Simulation summary

At the LDA level, tin sesquioxide in #148 (+2.4% biaxial strain in (0001), no Poisson relaxation) (remark: doubtful: it relaxed to a cell whose proportions differ from the given one's by over 8%; without LO-TO splitting) shows a highest-frequency Γ mode without LO–TO splitting of 589 cm^-1.
According to HSE, KInCl4 in #82 (remark: doubtful: it relaxed to a cell whose proportions differ from the given one's by over 8%; without LO-TO splitting) has a highest-frequency Γ mode without LO–TO splitting of 324 cm^-1.
According to PET-OMAD-S (machine-learned potential), W3Cr in #223 (remark: without LO-TO splitting) has a highest-frequency Γ mode without LO–TO splitting of 266 cm^-1.
At the CHGNet 0.3.0 (machine-learned potential) level, FeAlO4 in #14 (in the RuAlO4 lattice) (remark: without LO-TO splitting) shows a highest-frequency Γ mode without LO–TO splitting of 562 cm^-1.
According to MACE-MPA-0 (machine-learned potential), In3GaB2As6 in P3m1 (remark: without LO-TO splitting) has a highest-frequency Γ mode without LO–TO splitting of 493 cm^-1.
At the PET-OMAD-S (machine-learned potential) level, RbLi2PBr6 in #148 (remark: without LO-TO splitting) shows a highest-frequency Γ mode without LO–TO splitting of 346 cm^-1.
According to r²SCAN, Ti6O in #162 (+2% biaxial strain in (11-20), no Poisson relaxation) (remark: without LO-TO splitting) has a highest-frequency Γ mode without LO–TO splitting of 479 cm^-1.
At the PET-OMat-S (machine-learned potential) level, Mg2Hg2ZnSe5 in R3m (remark: without LO-TO splitting) shows a highest-frequency Γ mode without LO–TO splitting of 294 cm^-1.
According to GGA-PBEsol, TaAu in #129 (remark: without LO-TO splitting) has a highest-frequency Γ mode without LO–TO splitting of 183 cm^-1.
At the LDA level, PoCl in C2/m (+2.25% biaxial strain in the (001) plane, other dimensions held) (remark: doubtful: it relaxed to a cell whose proportions differ from the given one's by over 8%; without LO-TO splitting) shows a highest-frequency Γ mode without LO–TO splitting of 195 cm^-1.
According to GGA-PBEsol, TaRuNiCu in Pmmm (remark: without LO-TO splitting) has a highest-frequency Γ mode without LO–TO splitting of 262 cm^-1.
According to GGA-PBEsol, Na3H2F in #71 (remark: without LO-TO splitting) has a highest-frequency Γ mode without LO–TO splitting of 825 cm^-1.
At the LDA level, Ca2HgO2Cl2 in #12 (remark: without LO-TO splitting) shows a highest-frequency Γ mode without LO–TO splitting of 594 cm^-1.
At the r²SCAN level, ordered Cd0.75Zn0.25Se0.5Te0.5 in #160 (remark: without LO-TO splitting) shows a highest-frequency Γ mode without LO–TO splitting of 192 cm^-1.
According to r²SCAN, TlGa3Al2P6 in P3m1 (remark: without LO-TO splitting) has a highest-frequency Γ mode without LO–TO splitting of 459 cm^-1.
At the r²SCAN level, In3BPSb3 in #160 (in the In3BAsSb3 lattice) (remark: without LO-TO splitting) shows a highest-frequency Γ mode without LO–TO splitting of 516 cm^-1.
At the PET-MAD-S 1.6 (machine-learned potential) level, KSrHgAs in #216 (remark: without LO-TO splitting) shows a highest-frequency Γ mode without LO–TO splitting of 145 cm^-1.
When PbF2 (Fm-3m) is measured, the highest zone-centre phonon is 257 cm⁻¹ (300 K, Raman scattering). At the PET-OMAD-S (machine-learned potential) level, alpha-lead fluoride in #62 (remark: without LO-TO splitting) shows a highest-frequency Γ mode without LO–TO splitting of 336 cm^-1.
According to r2SCAN+D3(BJ), HfSn3SSe7 in #156 (remark: without LO-TO splitting) has a highest-frequency Γ mode without LO–TO splitting of 319 cm^-1.
At the GGA-PBEsol level, ordered Na0.5Li0.5ScTe2 in #82 (remark: without LO-TO splitting) shows a highest-frequency Γ mode without LO–TO splitting of 267 cm^-1.
According to HSE, ZrCuSn in #186 (+0.5% isotropic strain within the (0001) plane) (remark: without LO-TO splitting) has a highest-frequency Γ mode without LO–TO splitting of 209 cm^-1.
According to PET-OMat-S (machine-learned potential), In3Ga2AlSb6 in #25 (remark: without LO-TO splitting) has a highest-frequency Γ mode without LO–TO splitting of 301 cm^-1.
According to r²SCAN, ordered Hg0.8Zn0.2S0.4Te0.6 in #160 (in the Cd4ZnS2Te3 lattice) (remark: without LO-TO splitting) has a highest-frequency Γ mode without LO–TO splitting of 270 cm^-1.
At the PET-MAD-S 1.6 (machine-learned potential) level, HfNbRuZn in #139 (remark: doubtful: it relaxed to a cell whose proportions differ from the given one's by over 8%; without LO-TO splitting) shows a highest-frequency Γ mode without LO–TO splitting of 235 cm^-1.
At the HSE level, MoGeP in #129 (remark: without LO-TO splitting) shows a highest-frequency Γ mode without LO–TO splitting of 362 cm^-1.
At the MACE-MPA-0 (machine-learned potential) level, niobium gallium carbide MAX phase (-0.75% isotropic strain within the (0001) plane) (remark: without LO-TO splitting) shows a highest-frequency Γ mode without LO–TO splitting of 519 cm^-1.
At the r²SCAN level, NaLi2BiBr6 in R-3 (+0.75% biaxial strain in the (0001) plane) (remark: without LO-TO splitting) shows a highest-frequency Γ mode without LO–TO splitting of 246 cm^-1.
At the r²SCAN level, Ca3Zn in Pm-3m (remark: without LO-TO splitting) shows a highest-frequency Γ mode without LO–TO splitting of 221 cm^-1.
At the optB88-vdW level, K2MoOF5 in #107 (remark: without LO-TO splitting) shows a highest-frequency Γ mode without LO–TO splitting of 938 cm^-1.
At the GGA-PBEsol level, Ge5S2Se3 in R-3m (remark: without LO-TO splitting) shows a highest-frequency Γ mode without LO–TO splitting of 244 cm^-1.
At the r²SCAN level, chalcopyrite ZnGeSb2 (remark: without LO-TO splitting) shows a highest-frequency Γ mode without LO–TO splitting of 227 cm^-1.
At the r²SCAN level, CdCuOS in #129 (+1.5% isotropic strain within the (100) plane) (remark: without LO-TO splitting) shows a highest-frequency Γ mode without LO–TO splitting of 603 cm^-1.